Calculated properties

PET-OMAD-S (machine-learned potential) run on Al₄CuTi [I4/mmm] (remark: without LO-TO splitting) finished: highest-frequency Γ mode without LO–TO splitting = 402 1/cm
DFT-PBEsol run on Zr [Fm3̄m] finished: conduction-electron mean free path at 300 K = 1.960 nm
SCC-DFTB (tight binding) run on C [Fd-3m], -1.6% biaxial strain in the (001) plane finished: calculated direct band gap = 6.840 eV [measured: unstrained C (diamond, Fd-3m): smallest direct gap 7.3 eV (298 K)]
GW (G0W0 from PBE) run on rhombohedral Al₄C₃, at a pressure of 16 GPa finished: calculated VBM–CBM gap = 2.12 eV [measured: Al4C3 (R-3m) at ambient pressure: band gap 2.0 eV (approximate value)]
BLYP run on zinc-blende BAs, +1.6% biaxial (111) strain at constant perpendicular cell length finished: directional harmonic mean hole mass ⟨1/mh*⟩⁻¹ = 0.233 m_0, ΔE vs. the undeformed cell = 7.029 meV/atom, half-trace of the in-plane stress tensor (compression negative) = 4.736 GPa
rev-vdW-DF2 run on ZnSr₂P₂ [I4/mmm] finished: calculated VBM–CBM gap = 0.34 eV
DFT (r2SCAN) run on bcc Nb, at a pressure of 6 GPa finished: mean atomic volume = 17.5 A^3/atom [measured: Nb (Im-3m) at ambient pressure: volume 17.98 Å³/atom (diffraction)]
PBE0 run on zinc-blende GaAs [F-43m], +3% uniaxial strain along [001] finished: calculated VBM–CBM gap = 1.74 eV [measured: unstrained GaAs (zincblende, F-43m): band gap 1.4 eV]
DFT-PBE run on ZrHfN₂ [P6̄m2] finished: bulk modulus K = 253 GPa
revTPSS run on B1 SrS finished: directional harmonic mean hole mass ⟨1/mh*⟩⁻¹ = 0.533 m_0
DFT-PBE run on marcasite-type CuSe₂ finished: near-Fermi-level density of states (DOS, window half-width ≈ 0.2 eV) = 0.476 states/eV per atom
DFT-PBEsol run on TaNaAs₂ [R3̄m] (remark: doubtful: it relaxed to a cell whose proportions differ from the given one's by over 8%) finished: near-Fermi-level density of states (DOS, window half-width ≈ 0.2 eV) = 0.448 states/eV per atom, mean Fermi velocity ⟨vF⟩ = 3.950 10⁵ m/s